r²SCAN run on Sc4Mg3Au in P4/mmm finished: volume = 22.1 Å³/atom
r²SCAN run on orthorhombic Ir6Y3P5 in Pmmn, no. 59 finished: volume = 16.3 Å³/atom
r²SCAN run on orthorhombic Y3La2 in Pnma, no. 62 finished: volume = 35.5 Å³/atom
r2SCAN+rVV10 run on triclinic Zr2Te4O11Cl2 in P-1, no. 2 finished: volume = 16.8 Å³/atom [experiment: volume = 16.95 Å³/atom (100 K, diffraction)]
r²SCAN run on orthorhombic Pd5Mg in Cmmm, no. 65 finished: volume = 15.1 Å³/atom
r2SCAN+rVV10 run on monoclinic V2TiNa3Te6 in C2/m, no. 12 finished: volume = 26.2 Å³/atom
r²SCAN run on orthorhombic SnAg8Se6 finished: volume = 23.2 Å³/atom [experiment: volume = 22.80 Å³/atom (diffraction)]
r2SCAN+rVV10 run on monoclinic C4H18Cl3GdN6O8 in C2/c, no. 15 finished: volume = 10.3 Å³/atom [experiment: volume = 10.83 Å³/atom (293 K, diffraction)]
r2SCAN+rVV10 run on triclinic C21H16Cl2O in P-1, no. 2 finished: volume = 10.5 Å³/atom
r2SCAN+U run on cubic CrInCl3 in Pm-3m, no. 221 finished: volume = 24.3 Å³/atom
r2SCAN+rVV10 run on CoIn2Se4 in I-42m finished: volume = 26.7 Å³/atom
r2SCAN+rVV10 run on cubic ZrFr2I6 in Fm-3m, no. 225 finished: volume = 44.2 Å³/atom
r²SCAN run on tetragonal Sn2Pd9Mg in P4/mmm, no. 123 finished: volume = 15.8 Å³/atom
r²SCAN run on tetragonal Au2AgY2 in P4/mbm, no. 127 finished: volume = 22.9 Å³/atom
r²SCAN run on Y3O3Te in R-3 finished: volume = 19.6 Å³/atom
r²SCAN run on trigonal BiCaTlF6 in P-31c, no. 163 finished: volume = 20.2 Å³/atom